DFT results

* trigonal CsPdRbSi2 (#156): DFT (PBEsol) V/N 41.7 Å3/atom
* cubic BNi6Ti2 (#225): DFT (PBEsol) near-Fermi-level density of states (DOS, window half-width ≈ 0.2 eV) 1.381 states/eV per atom
* monoclinic AgBiSe4Si (#5), C2 atomic arrangement: DFT (r2SCAN) total-energy difference E − E(ordered I-4) 10.86 meV/atom
* monoclinic Pt2Se8SnZr (#6): OFR2 (remark: doubtful: it includes the strain energy of another functional's geometry) total-energy difference E − E(ordered P2/m) -27.53 meV/atom
* wurtzite ZnSe (P63mc), +3% uniaxial strain along [11-20]: DFT (r2SCAN) theoretical minimum direct band gap 1.809 eV; vs experiment: unstrained ZnSe (wurtzite, P63mc): band gap = 2.8 eV
* rutile NiF2 (P42/mnm): DFT (r2SCAN) V/N 11.0 Å3/atom; vs experiment: volume = 11.12 Å³/atom (diffraction)
* WAu5 (P-62m), +2.4% biaxial strain in the (0001) plane: DFT (r2SCAN) (remark: doubtful: two programs disagree under PBEsol) 193 nm refractive index 1.277
* α-Fe2O3 (R-3c): hybrid DFT (HSE06) theoretical electronic band gap 2.25 eV; vs experiment: band gap = 2.0 eV (hematite (corundum type), literature experiment)
* Mn5SeTe4 (I-4m2), no spin: mBEEF (remark: doubtful: it includes the strain energy of another functional's geometry) energy referenced to the solution from a ferromagnetic initial guess 2454 meV per Mn atom
* V6CrGe (P3): PET-OMat-S (machine-learned potential) isotropic aggregate VS 3.402 km/s, θD^el 479.0 K
* C6H2F4O2 (P21/c): mBEEF CBM effective mass 0.63 m0
* tetragonal Al5Sr2Zn3 (#115), under biaxial strain of +1.5% in the (110) plane: DFT (r2SCAN) strain energy Es 3.149 meV/atom, mean in-plane stress σ∥ (positive = tensile) 1.658 GPa
* trigonal Mo2Se8TiW (#156), under uniaxial strain of +3.6% in the [11-20] direction, other dimensions fixed: optB86b-vdW near-Fermi-level density of states (DOS, window half-width ≈ 0.4 eV) 0.183 states/eV per atom
* orthorhombic Au3Ge (#59): DFT (PBEsol) lattice parameter along the a axis 4.741 angstrom, unit-cell edge length b 5.861 angstrom, unit-cell parameter c 4.960 angstrom, density 15.99 g/cm^3, mean nearest-neighbour distance 2.857 angstrom, shortest Au nearest-neighbor distance 2.855 angstrom
* tetragonal BiTe4Tl3 (#139): PET-MAD-S 1.6 (machine-learned potential) lowest q = 0 optical phonon frequency ν_opt (minus sign if imaginary) -39.96 cm^-1
* monoclinic C3La2Mo2 (#12): SevenNet-l3i5 (machine-learned potential) incompressibility 108 GPa